DFT results

Crystal	Symmetry	System	Method	Remark	Maximum zone-center phonon frequency (no LO-TO splitting) [cm⁻¹]	measured
Hf2Pb3C3Sn2	R3m	-	SevenNet-l3i5 (machine-learned potential)	without LO-TO splitting	617	-
InGaN2	P-4m2	-	PET-MAD-S 1.6 (machine-learned potential)	without LO-TO splitting	627	-
HfZr3Mo2N6	P-3m1	-	PET-MAD-S 1.6 (machine-learned potential)	without LO-TO splitting	512	-
MgZn2-type BaMg2	-	-	MACE-MPA-0 (machine-learned potential)	without LO-TO splitting	203	-
anti-CdI2-type Ta2C	-	-	LDA	without LO-TO splitting	682	-
Sc2FeAlO6	C2/m	-	PET-OMat-S (machine-learned potential)	without LO-TO splitting	836	-
Y3NbO7	Cmmm	-	SevenNet-0 (machine-learned potential)	without LO-TO splitting	701	-
SrLaGaO4	I4mm	-	PBEsol	without LO-TO splitting	649	SrLaGaO4 (alloy, I4/mmm): highest zone-centre phonon 663.2 cm⁻¹ (300 K, infrared reflectance fit)
dhcp Cu	-	uniaxially strained by +1.5% along [11-20]	GFN1-xTB (tight binding)	without LO-TO splitting	149	-
FeCoPdNi	Pmmm	-	EAM (force field)	without LO-TO splitting	268	-
ordered Si0.5Ge0.5	P3m1	-	PBE	without LO-TO splitting	458	Si0.5Ge0.5 (diamond-type random alloy, Fd-3m): highest zone-centre phonon 490 cm⁻¹ (film, 300 K, Raman scattering)
GeSb2Se4	-	2D form	PBE	without LO-TO splitting	213	-
C15 HfNi2	-	-	MACE-MPA-0 (machine-learned potential)	without LO-TO splitting	307	-
K6NbAsSe8	R3	-	PET-MAD-S 1.6 (machine-learned potential)	without LO-TO splitting	325	-
AlIn2N3	P-3m1	-	PBE	without LO-TO splitting	586	-
Ca2BiBr	P-6m2	-	PET-OMat-S (machine-learned potential)	without LO-TO splitting	224	-
ordered In0.5Ga0.5P0.5Sb0.5	Pmm2	-	PET-OMAD-S+D3(BJ) (machine-learned potential)	without LO-TO splitting	311	-
TiWO5	Amm2	-	PET-OMat-S (machine-learned potential)	without LO-TO splitting	806	-
Cs2S	P63/mmc	-	PBEsol	without LO-TO splitting	153	-
MoWTe4	-	sheet, +1.5% biaxial strain in its plane	LDA	without LO-TO splitting	288	-
La2FeAlO6	Fm-3m	-	MACE-MPA-0 (machine-learned potential)	without LO-TO splitting	541	-
Nb2CIn MAX phase	P63/mmc	-	PBEsol	without LO-TO splitting	651	-
Al2Cu	P-3m1	+0.5% uniaxial strain along [1-100]	revPBE	without LO-TO splitting	343	-
MnAu2	I4/mmm	-	optB88-vdW	without LO-TO splitting	184	-